Calculated properties

DFT-r2SCAN predicts that a MnScGe(001) slab [P4/nmm] (d_slab = 6.7 Å) has a DOS near EF (about ±0.2 eV) of 0.361 states/eV per atom, a degree of spin polarisation around EF of -74.91 % and a maximum spin magnetic moment on a single atom of 3.900 Bohr magnetons.

vdW-DF-cx predicts that Y substituting for Sc (11-fold site) in Sc6WSb2 [P31m] (1 in 18) has a computed HOMO-LUMO gap of 0.000 eV.

HSEsol predicts that an AgAuMg2Ba(100) slab [I4mm] (d_slab = 4.5 Å) has a workfunction of 2.91 eV.

DFT-r2SCAN gives AlTi2BaO6 [Cm] an a-axis lattice constant of 9.143 Å, a cell parameter along the b axis of 5.619 Å and a unit-cell edge length c of 5.306 Å.

DFT-HSE06 predicts that V_O^0 (site 1 of 2) in titanium orthosilicate [P6_3mc] (36-atom supercell, referenced to the pure elements) (remark: doubtful: it includes the strain energy of another functional's geometry) has a defect formation energy of 5.97 eV.

DFT-r2SCAN predicts that the (11-20) surface of LiAgC2 [P-6m2] (5.6 Å film) has an avg. NN distance rNN of 1.676 Å, a distance between the top and bottom atomic planes of the slab of 3.885 Å and a shortest interatomic contact of 1.240 Å.

DFT-PBEsol gives Mg_Mn (next to 6 Al and 6 Mn) in γ2-Al8Mn5 (1-in-10 replacement) (remark: doubtful) a DOS near EF (about ±0.4 eV) of 0.598 states/eV per atom, a degree of spin polarisation around EF of -18.95 %, a total spin magnetic moment of the cell of 6.016 Bohr magnetons and a maximum spin magnetic moment on a single atom of 1.685 Bohr magnetons.

DFT (LDA) gives TaNb2Fe8Al [P3m1] a DOS near EF (about ±0.4 eV) of 1.273 states/eV per atom, a degree of spin polarisation around EF of -4.53 % and a maximum spin magnetic moment on a single atom of 1.418 Bohr magnetons.

HISS+SOC predicts that WNb2S4Se2 [Cm] has a computed energy band gap of 0.00 eV.

HSE06+D3(BJ) predicts that V_Se^0 (site 8 of 10) in MoNb2Ta2Se10 [R3m] (45-atom supercell, referenced to the pure elements) (remark: doubtful: it includes the strain energy of another functional's geometry) has a defect formation energy of 2.79 eV.

DFT-PBEsol gives a (001)-oriented slab of Ga2PtLa (film thickness ~9 Å, plane indexed on the ordered lattice, In replacing the outermost Ga atoms) a workfunction of 4.20 eV.

DFT-PBEsol predicts that an Al2CuPtTi2(11-20) slab [P-6m2] (d_slab = 6.5 Å) has an E_surf of 1.97 J m⁻².

PET-OMat-S (machine-learned potential) predicts that GaFe6Mn [P-6m2] has a ΔHf of 0.02 eV atom⁻¹.

DFT-PBEsol predicts that Sb_S in potassium hydrogen sulfide [Cmcm] (1-in-8 replacement) has a total spin magnetic moment of the cell of 1 Bohr magnetons and a maximum spin magnetic moment on a single atom of 0.285 Bohr magnetons.

DFT-HSE06 predicts that Al2AuRh2MnTi2 [P-4m2] has a volume of 14.1 Å3/atom.

HSE12 predicts that an AuKC2(110) slab [P4/mmm] (d_slab = 6.0 Å) has a computed smallest direct gap of 3.639 eV.

DFT-r2SCAN gives a Li3K2Br5(010) slab [C2/m] (d_slab = 6.3 Å) an electron affinity (EA) of 1.45 eV.

DFT-HSE06 gives a Sn2BeMgAs4(100) slab [I-4] (d_slab = 11.6 Å) a computed smallest direct gap of 1.247 eV.

PET-MAD-S 1.6 (machine-learned potential) predicts that Ga3CdZn2V [C2/m] has a ΔHf of -0.05 eV atom⁻¹.

Measurements on RuSi (P213) find a band gap of 0.26 eV (electrical transport). DFT-HSE06 gives B20 ruthenium monosilicide a computed largest energy gap near the Fermi level of 0.780 eV and a computed HOMO-LUMO gap of 0.780 eV.

DFT-r2SCAN predicts that RuAuZn2 [P4/mmm] has a DOS near EF (about ±0.4 eV) of 0.377 states/eV per atom.

vdW-DF-cx predicts that V_S^0 (site 2 of 3) in Zn3Mg3S5Se [Cm] (36-atom supercell, referenced to the pure elements) (remark: doubtful: it includes the strain energy of another functional's geometry) has a defect formation energy of 4.04 eV.

DFT-PBEsol predicts that a BiKSSe(11-20) slab [R3m] (d_slab = 6.2 Å) has an ionization energy of 4.48 eV.

DFT-PBEsol predicts that a neutral Y vacancy in KYRuH6 [F-43m] (72-atom cell) has a total spin magnetic moment of the cell of 3 Bohr magnetons and a maximum spin magnetic moment on a single atom of 0.297 Bohr magnetons.